First-principles data

When W2MoO9 [Cmmm] (+3% uniaxial strain along [001]) is calculated with SevenNet-0 (machine-learned potential), the ΔE vs. the undeformed cell is 20.74 meV/atom and the σ_uniaxial (tensile > 0) is 14.90 GPa.
When ZrTiVN₃ [P3m1] (under uniaxial strain of -1.6% in the [11̄00] direction) is calculated with r2SCAN, the DOS near EF (about ±0.2 eV) is 0.490 states/eV per atom, the ΔE vs. the undeformed cell is 3.207 meV/atom and the σ_uniaxial (tensile > 0) is -6.252 GPa.
We ran LDA on Sb₂Se₃ [C2/m] and found that its volume per atom is 25.6 Å^3/atom. In experiments on Sb2Se3 (Pnma), the volume is 26.92 Å³/atom (diffraction).
When Pb₄HgS₄Se [Cm] is calculated with WC (remark: doubtful), the orientationally averaged effective hole mass (harmonic average) is 0.434 mₑ.
We ran PBEsol on Ti₄Si₃C [Fmmm] and found that its E_form is -0.21 eV per atom.
We ran EAM (force field) on Mo₄Ag [Fmmm] (under uniaxial strain of +3% in the [010] direction) and found that its ΔE vs. the undeformed cell is 11.45 meV/atom and its σ_uniaxial (tensile > 0) is 7.599 GPa.
When zinc-blende GaAs [F4̄3m] (under uniaxial strain of -2% in the [001] direction) is calculated with MACE-MPA-0 (machine-learned potential) (remark: without LO-TO splitting), the maximum zone-center phonon frequency (no LO-TO splitting) is 250 cm⁻¹. Experimentally, unstrained GaAs (F-43m) has a highest zone-centre phonon of 269.1 cm⁻¹ (polycrystal, 295 K, micro-Raman).
When WZ AlAs is calculated with r2SCAN, the volume per atom is 22.9 Å^3/atom. Experimentally, AlAs (F-43m) has a volume of 22.67 Å³/atom (diffraction).
When SnSi₃CGe₃ [Pmm2] is calculated with LDA (VWN), the theoretical E_gap is 0.00 eV.
We ran LDA on ScInN₂ [Pmn2₁] (+2.4% strain along the [001] axis, no transverse cell relaxation) and found that its theoretical min. direct gap is 1.452 eV.
When HfZr₃O₈ [Pmm2] (under biaxial strain of +3% in the (010) plane) is calculated with PBE, the ΔE vs. the undeformed cell is 13.03 meV/atom and the mean in-plane normal stress in the tension-positive convention is 5.346 GPa.
We ran PBEsol on Zr₃N₄ [I4̄3d] and found that its volume per atom is 15.6 Å^3/atom.
We ran LDA on InPbAsI₂ [P6̄m2] and found that its DOS near EF (about ±0.2 eV) is 0.131 states/eV per atom.
When SnSSe [Cc] is calculated with PBE+D3(BJ), the unit-cell parameter a is 7.915 Å, the lattice constant b is 7.941 Å, the unit cell dimension c is 6.591 Å, the density is 4.517 g/cm^3, the average nearest-neighbor distance ⟨dNN⟩ is 2.473 Å and the conventional unit-cell parameter β is 125.4 °.
We ran LDA on BaSrW₂O₈ [I4̄] and found that its volume per atom is 14.9 Å^3/atom.
When InGaAlP₃ [P3m1] is calculated with PET-MAD-S 1.6 (machine-learned potential), the elastic stiffness constant C44 is 35.85 GPa, the Voigt-Reuss-Hill Poisson ratio ν_VRH is 0.266, the theoretical Vickers hardness (Hv, empirical model) is 6.152 GPa, the polycrystalline P-wave velocity is 5.792 km/s, the speed of sound (shear waves, polycrystal) is 3.269 km/s and the ΘD (elastic) is 385.8 K.
We ran GFN1-xTB (tight binding) on Al₅P₄As [Imm2] and found that its isotropic shear modulus μ (Hill approximation) is 36.37 GPa and its modulus of elasticity (Hill average) is 92.87 GPa.
We ran PBEsol on TlAlPAs [P3m1] and found that its volume per atom is 24.8 Å^3/atom.
When WC-type VN is calculated with PET-OMat-S (machine-learned potential), the K0 is 348 GPa. Measurements on VN (B1, Fm-3m) find a bulk modulus of 268 GPa (film on MgO substrate).
When RbLiTe₂ [P6₃/mmc] (pressure: 1.5 GPa) is calculated with HSE06, the theoretical E_gap is 0.46 eV.
When In₂GaAlS₆ [P6̄m2] is calculated with LDA, the volume per atom is 20.2 Å^3/atom.
We ran PBEsol on B2 AuZn [Pm-3m] (at 5 GPa) and found that its unit-cell parameter a is 3.092 Å, its density is 14.74 g/cm^3, its average nearest-neighbor distance ⟨dNN⟩ is 2.677 Å, its shortest Zn–X distance (X in the first shell) is 2.677 Å, its longest Zn–X distance (X = first-shell neighbor) is 2.677 Å and its relative volume variation is -3.108 %. As measured, AuZn (CsCl type (B2), Pm-3m) at ambient pressure has a = 3.152 Å.
We ran PBEsol on YSc₆N₇ [R3̄m] (under biaxial strain of -1% in the (0001) plane) and found that its unit-cell parameter a is 3.171 Å, its unit cell dimension c is 55.18 Å, its density is 4.736 g/cm^3, its average nearest-neighbor distance ⟨dNN⟩ is 2.246 Å, its shortest Y–X distance (X in the first shell) is 2.341 Å and its longest Y–X distance (X = first-shell neighbor) is 2.341 Å.
When Bi₂VAsO₈ [I4̄] is calculated with PET-OMAD-S (machine-learned potential), the volume per atom is 12.7 Å^3/atom.
When RuFe [Cmmm] is calculated with LDA (VWN), the DOS near EF (about ±0.2 eV) is 1.411 states/eV per atom, the average Fermi velocity is 3.506 10⁵ m/s, the electron spin polarization in an energy window around EF is -3.39 % and the largest local magnetic moment (spin contribution) is 2.568 μ_B.
When HfNbCN [P4/mmm] (+1.5% biaxial strain in the (001) plane, other dimensions held) is calculated with SevenNet-0 (machine-learned potential) (remark: without LO-TO splitting), the maximum zone-center phonon frequency (no LO-TO splitting) is 453 cm⁻¹.
When InAlS₃ [P6₃/mmc] is calculated with PBEsol, the elastic stiffness constant C13 is 48.25 GPa, the elastic stiffness constant C33 is 161.8 GPa, the elastic stiffness constant C44 is 43.01 GPa, the Voigt-Reuss-Hill Poisson ratio ν_VRH is 0.331, the polycrystalline P-wave velocity is 5.757 km/s and the speed of sound (shear waves, polycrystal) is 2.895 km/s.
When L12 Pt3Fe [Pm-3m] is calculated with PBE (remark: not the ground state), the density is 17.84 g/cm^3, the average nearest-neighbor distance ⟨dNN⟩ is 2.763 Å, the unit-cell parameter a is 3.908 Å and the Fe-site bond length averaged over the 12 nearest neighbours is 2.763 Å. Experiment gives it a density of 18.42 g/cm³ (isoferroplatinum, calculated from X-ray cell) and a = 3.88 Å (L1_2).
We ran rSCAN on half-Heusler HfNiSi and found that its minimum optical phonon frequency ω_min at the Γ point (imaginary modes negative) is 247.1 cm⁻¹.
We ran r2SCAN on Hf₃NbO₈ [P2/m] (remark: doubtful) and found that its DOS near EF (about ±0.4 eV) is 0.236 states/eV per atom.
We ran PBEsol on SnO2 [I-42d] (remark: without LO-TO splitting) and found that its maximum zone-center phonon frequency (no LO-TO splitting) is 787 cm⁻¹. In experiments on SnO2 (rutile, P42/mnm), the highest zone-centre phonon is 782 cm⁻¹ (single crystal, B2g, Raman active).
When ScIn₂Al₂N₅ [R3m] is calculated with PBE, the orientationally averaged effective hole mass (harmonic average) is 0.621 mₑ.